IrPtGe4 (I41/amd), (110) surface, 8.4 Å film
functional: PBEsol
surface energy: 1.12 J/m²

Zr2Ag2In3Sn (Fmmm)
functional: r²SCAN
mean distance from Sn to its 12 nearest neighbours: 3.090 Å

VPd6Cu5 (Cmmm), (010)-oriented surface, t_film = 5.8 Å
functional: r²SCAN
density of states within about 0.2 eV of the Fermi level: 0.520 states/eV per atom

FeTa2O6 (C2/m)
functional: r²SCAN
largest spin moment on one atom: 3.654 μB
experiment: FeTa2O6 (P42/mnm): ordered moment = 4.08 μB (for Fe)

NbRuCo, (11-20) slab, ~8 Å thick, outermost Co replaced by Al
functional: HSE06
calculated band gap: 0.00 eV

AgCu2AuSn2 (Cmcm), (010)-oriented surface, t_film = 12.6 Å
functional: PBEsol
surface energy: 0.72 J/m²

Hf2Ta2Se7Te (Pm), Cl substituting for Se (site 5 of 7), 1 in 14
functional: r²SCAN+D3(BJ)
substitution energy: -0.53 eV

TaW3SSe7 (Pm), neutral Se vacancy defect (site 1 of 7), simulation box of 24 atoms
functional: rev-vdW-DF2
density of states within about 0.4 eV of the Fermi level: 0.339 states/eV per atom

Y2PtGa2, (010) slab, thickness ≈ 8 Å, indices referred to the ordered cell, Ge substituted for the outermost Ga
functional: HSE06
work function: 3.73 eV

In3AlAs4 (P3m1), neutral As-on-Al antisite, relative to the pure elements, supercell of 32 atoms
functional: r²SCAN+rVV10
defect formation energy: 2.16 eV

Ti3Sn (Pm-3m), Sn-site Pb, sublattice concentration 1/8
functional: r²SCAN
lattice constant a: 4.159 Å
mean distance from the doped site to its 12 nearest neighbours: 2.969 Å
change in volume per atom: 0.342 %

Ti4C3Bi (P63/mmc)
functional: LDA
remark: doubtful: it includes the strain energy of another functional's geometry
energy of formation: -0.76 eV per atom

HfTaVC2 (R3m)
functional: HSE06
remark: doubtful: the average over energy may be far from the value at the Fermi level itself, and can even change the other way
density of states within about 0.4 eV of the Fermi level: 0.373 states/eV per atom

SrAgIn2 (Cmcm), neutral In vacancy defect, relative to the pure elements, supercell of 32 atoms
functional: HSE06
remark: doubtful: it includes the strain energy of another functional's geometry
defect formation energy: 1.16 eV

TaW3S6Se2 (P-6m2)
functional: r²SCAN+D3(BJ)
density of states within about 0.4 eV of the Fermi level: 0.186 states/eV per atom

Ti5In11 (P4mm), In-site Hg (site 1 of 7), sublattice concentration 1/22
functional: r²SCAN
lattice constant a: 4.254 Å
lattice constant c: 18.07 Å
mean distance from the doped site to its 12 nearest neighbours: 3.092 Å
change in volume per atom: -0.126 %

BaPd2GaSb (P4/nmm), (100)-oriented surface, t_film = 4.6 Å
functional: LDA
work function: 3.02 eV

HfAgZn, (11-20) slab, ~9 Å thick, outermost Ag replaced by In
functional: HSE06
density of states within about 0.2 eV of the Fermi level: 0.415 states/eV per atom

MoNi2Al (P4/mmm), (110)-oriented surface, t_film = 5.7 Å
functional: WC
density of states within about 0.2 eV of the Fermi level: 0.814 states/eV per atom

MgYSc4Se8 (R3m), neutral Sc vacancy (4-fold site), 28-atom cell
functional: r²SCAN
mean outward shift of the defect site's first shell of neighbours: 0.037 Å
largest shift of a host atom: 0.111 Å

AlSb (P4_2/mnm)
functional: r²SCAN
volume: 31.0 Å³ per atom
experiment: AlSb (F-43m): volume = 28.86 Å³/atom (diffraction)

Zn4SSe3 (Cm), neutral Se vacancy defect (site 3 of 3), relative to the pure elements, supercell of 32 atoms
functional: LDA
remark: doubtful: it includes the strain energy of another functional's geometry
defect formation energy: 3.86 eV

NiAs-type NbS, (10-10)-oriented surface, t_film = 8.5 Å
functional: LDA
work function: 4.55 eV

Ga3Al2N4P (Cm)
functional: r²SCAN
lattice constant a: 5.649 Å
lattice constant b: 3.261 Å
lattice constant c: 13.71 Å